According to HSE06@PBE, AlB3N4 in Imm2 (at 4 GPa) has a calculated smallest direct gap of 3.833 eV.
According to GW (G₀W₀@PBE), antifluorite dipotassium telluride has a calculated smallest direct gap of 4.024 eV.
At the GLLB-SC level, PbGePAs in R3m shows a calculated smallest direct gap of 0.915 eV.
According to PBE0, Ta2O5 in Pbam (-3% biaxial strain in the (001) plane, other dimensions held) has a calculated smallest direct gap of 5.182 eV. In experiments on unstrained Ta2O5 (Amm2), the band gap is 4.0 eV (powder, diffuse reflectance).
According to PBE0@PBE, Cd3SeTe2 in P3m1 (+0.5% uniaxial strain along [1-100]) has a calculated smallest direct gap of 1.589 eV.
According to GW (G₀W₀@PBE), cubic perovskite CsCdF3 in Pm-3m has a calculated smallest direct gap of 7.011 eV.
According to HSE06@PBE, ordered ZnSe₀.₅Te₀.₅ in R3m (+1.5% biaxial strain parallel to (0001), zero out-of-plane strain) has a calculated smallest direct gap of 1.359 eV. When unstrained ZnSe0.5Te0.5 (alloy, F-43m) is measured, the band gap is 2.12 eV.
At the HSEsol level, ZrOSe in P4/nmm shows a calculated smallest direct gap of 1.194 eV.
At the DFT (PBE) level, ordered Si₀.₅Ge₀.₅ in Amm2 (+2.4% biaxial strain parallel to (100), zero out-of-plane strain) (remark: doubtful: the gap is so narrow that the bands may be crossed or inverted) shows a calculated smallest direct gap of 0.311 eV.
According to DFT (PBE), ZrSnO₄ in P4̄m2 has a calculated smallest direct gap of 1.846 eV.
At the hybrid DFT (HSE06) level, In2PAs in Pmm2 shows a calculated smallest direct gap of 0.640 eV.
According to HSE06@PBE, KAgBrI in R3m (at 0.5 GPa) has a calculated smallest direct gap of 3.346 eV.
At the HSE06@PBE level, β-sodium bisulphate (+3.6% shear deformation between [100] and [010]) shows a calculated smallest direct gap of 7.796 eV.
At the SCAN level, cubic perovskite lead zirconium oxide shows a calculated smallest direct gap of 2.736 eV.
According to DFT (r2SCAN), Pd₃Nb₂Se₈ in Pbam has a calculated smallest direct gap of 0.782 eV.
According to GFN1-xTB (tight binding), brookite titania (-1.5% uniaxial strain parallel to [010]) has a calculated smallest direct gap of 2.139 eV. Measurements on unstrained TiO2 (brookite, Pbca) find a band gap of 3.2 eV.
According to HSE06@PBE, PtSnS in P2₁3 (+3.38% shear deformation between [110] and [001]) has a calculated smallest direct gap of 1.169 eV.
According to HSE03, TiSnS4 in I-4 (+3% uniaxial strain along [001], other dimensions held) has a calculated smallest direct gap of 1.907 eV.
According to DFT (PBEsol), Pb₂HfTiO₆ in P4/mmm has a calculated smallest direct gap of 1.614 eV.
At the hybrid DFT (HSE06) level, ordered Ga₀.₆Al₀.₄N in R3m (-0.75% (0001) biaxial strain) shows a calculated smallest direct gap of 3.696 eV. When Ga0.6Al0.4N (alloy, wurtzite, P63mc) is measured, the band gap is 4.22 eV (film, 295 K, optical transmission).
According to GLLB-SC, a sheet of Mo₄S₆TeSe (strained +3% along both in-plane axes) has a calculated smallest direct gap of 1.789 eV.
According to DFT (LDA), CaAl2HfO6 in Imm2 (+2.4% uniaxial strain along [100]) has a calculated smallest direct gap of 3.984 eV.
At the GW (G₀W₀@PBE) level, aluminium arsenide (AlAs) (+6.75% shear deformation between [110] and [001]) shows a calculated smallest direct gap of 2.258 eV. Experimentally, unstrained AlAs (zincblende, F-43m) has a smallest direct gap of 3.14 eV (300 K, transmission).
At the SCAN level, a sheet of Hf₂TiSnS₈ (uniaxially strained in-plane by +1.5%, normal to a shortest lattice vector) shows a calculated smallest direct gap of 1.197 eV.